Computed values

Crystal	Space group	Case	Method	Remark	Enthalpy of formation [eV atom⁻¹]	measured
HfFe4Ge6	No. 121	-	r2SCAN+rVV10	doubtful: it includes the strain energy of another functional's geometry	-0.06	-
SbAsTe3	No. 12	-	r2SCAN+D3(BJ)	-	-0.05	-
Sc8Pd4AgHgIn2	No. 10	-	SevenNet-l3i5 (machine-learned potential)	-	-0.61	-
ZrSnS2Se2	No. 8	isolated sheet, 1 layer	DFT-LDA	doubtful: it includes the strain energy of another functional's geometry	-0.85	-
AlSb	P42/mnm	-	r2SCAN+D3(BJ)	-	-0.15	AlSb (F-43m): formation enthalpy -12.034 kcal/mol (298 K)
La3Ni2Si3	Cmcm	-	DFT-LDA	doubtful: it includes the strain energy of another functional's geometry	-0.64	-
HgSnS	No. 156	-	HSE06 hybrid DFT	doubtful: it includes the strain energy of another functional's geometry	-0.17	-
Cu2RhTi2Al	No. 139	-	rMS-RPBEl	doubtful: it includes the strain energy of another functional's geometry	-0.48	-
Hg8S6TeSe	Pm	-	r2SCAN+D3(BJ)	doubtful: it includes the strain energy of another functional's geometry	-0.21	-
Y2Ni2O5	No. 84	-	r2SCAN+rVV10	-	-2.67	-
Mg2Rh2Al	No. 127	-	DFT (PBEsol)	-	-0.57	-
ZrPd3	I4/mmm	-	r2SCAN meta-GGA	-	-0.80	ZrPd3 (P63/mmc): formation enthalpy -337.6 kJ/mol (powder, direct synthesis calorimetry)
Co7Cu3	No. 156	-	r2SCAN meta-GGA	doubtful: it includes the strain energy of another functional's geometry	0.05	-
Tl3AgH4	Imm2	-	PET-MAD-S 1.6 (machine-learned potential)	doubtful: it relaxed to a cell whose proportions differ from the given one's by over 8%	0.29	-
Mg3ZnS2Se2	No. 6	-	PET-OMat-S (machine-learned potential)	-	-1.17	-
Ni2Cu7	No. 189	-	PET-OMat-S (machine-learned potential)	-	0.06	-
Ag2InBSe4	No. 82	-	SCAN+rVV10	-	-0.27	-
MgTi2Sn	No. 123	-	r2SCAN-L	-	-0.17	-
Sr2Ca3Zn2	C2/m	-	r2SCAN meta-GGA	-	-0.11	-
ordered Ta1.5Nb1.5Mo	No. 166	-	PET-OMat-S (machine-learned potential)	-	-0.04	-
TiNb2V	F-43m	-	r2SCAN meta-GGA	doubtful: a missing or small moment may come from starting with too little spin, or none	0.09	-
FePd4	I4/m	-	r2SCAN+rVV10	-	-0.13	-
TiNb2TaC4	No. 123	-	HSE06 hybrid DFT	-	-0.82	-
AuCu2Zn	I-4m2	-	MACE-MPA-0 (machine-learned potential)	-	-0.12	-
Sc2WBiO8	Cmmm	-	WC	doubtful: it includes the strain energy of another functional's geometry	-2.51	-
Ti3Br5Cl	Cm	-	PET-OMat-S+D3(BJ) (machine-learned potential)	-	-1.46	-
RuBiSb	No. 14	-	DFT (PBEsol)	-	-0.08	-
Mn3Ni2	No. 123	-	DFT (PBEsol)	doubtful	0.07	-
YLuInSc3Pd6	No. 44	-	r2SCAN meta-GGA	-	-0.88	-
Ca4Rh4SnSi2GeN4	No. 6	-	PET-OMAD-S (machine-learned potential)	-	-0.88	-
ordered Pd5Zn0.25Cd0.75	No. 139	-	MACE-MPA-0 (machine-learned potential)	-	-0.14	-
ordered Sr0.75Ca0.25S	No. 123	-	AM05	doubtful: it includes the strain energy of another functional's geometry	-2.25	-